DFT results

compound & space group & case & measured & functional & remark & result \\
\hline
FeNiB (iron nickel boride) & - & slab model of the (010) surface, ~8 Å thick ({100} of the parent tetragonal lattice), outermost Fe replaced by Mn & - & PBEsol & - & average DOS within approximately ±0.2 eV of the Fermi level 0.676 states/eV per atom; spin polarization ratio near the Fermi energy -37.37 %; largest local magnetic moment (spin contribution) 3.152 μ_B \\
LaCuOTe & P4/nmm & - & a = 4.181, c = 9.342 Å (Rietveld refinement of powder diffraction) & PBEsol & - & cell length a 4.135 Å; unit-cell parameter c 9.177 Å; mass per unit volume 7.325 g/cm^3; average nearest-neighbor distance 2.501 Å; shortest nearest-neighbor distance 2.380 Å \\
cubic Ti₂C & - & - & - & PBE & - & average DOS within approximately ±0.4 eV of the Fermi level 0.525 states/eV per atom \\
LaLuO3 & - & (11-20) film, about 8 Å thick (on the ordered crystal's own axes) & - & RPBE & - & electron affinity (EA) 1.3 eV \\
hcp Co & - & (10-10) slab, 8.6 Å thick film & Co (β (HCP), P63/mmc): mean surface energy 2.1 J/m² & PBE & - & specific surface energy 2.3 J m-2 \\
Co-Fe compound Co₃Fe & Pm-3m & - & - & PET-OMat-S (machine-learned potential) & - & polycrystalline longitudinal sound velocity 5.705 km s⁻¹; isotropic aggregate V_S 2.952 km s⁻¹; Debye characteristic temperature from elastic data 441.6 K \\
ordered Mg₀.₄Zn₀.₆O & R3m & - & Mg0.4Zn0.6O (alloy, wurtzite, P63mc): optical gap 4.35 eV (film, 298 K, direct-gap plot, excitonic edge, barrier layer, optical transmittance) & PBEsol+D3(BJ) & - & computed widest gap in the density of states around E_F 1.105 eV; computed energy gap between occupied and unoccupied states 1.105 eV \\
NbVN₂ (niobium vanadium nitride) & Pmm2 & - & - & MACE-MPA-0 (machine-learned potential) & - & Hill-averaged shear modulus G_H 122.0 GPa; isotropic Young's modulus in the Voigt–Reuss–Hill (VRH) scheme 323.2 GPa; polycrystalline Poisson's ratio ν (Hill average) 0.324 \\
Fe2PBr & P4mm & sheet, 1 layer & - & PBE+rVV10L & doubtful: it includes the strain energy of another functional's geometry & enthalpy of formation 0.0 eV per atom \\
ordered Cd₀.₅Zn₀.₅C₂N₂S₂ & I-4 & neutral N vacancy, 28-atom supercell & - & HSE06@PBE & - & computed energy gap between occupied and unoccupied states 1.906 eV; total magnetization of the cell 1 μ_B; largest local magnetic moment (spin contribution) 0.225 μ_B \\
ordered Ta₀.₂Nb₀.₈N & Amm2 & - & - & PET-OMat-S (machine-learned potential) & - & B_0 321 GPa \\
InSc₃O₆ (indium scandium oxide) & R3 & - & - & r2SCAN & - & electron band mass 0.61 m₀ \\